Computed values

Crystal; Space group; Functional; Result; measured
elpasolite CrNaRb2F6; -; DFT (PBEsol); atomic volume 14.8 Å³/atom; volume = 14.91 Å³/atom (diffraction)
Al3B2As5; Cm; r2SCAN meta-GGA; "unit-cell parameter a 6.591 angstrom; lattice parameter b 18.71 angstrom; cell length c 3.726 angstrom"; -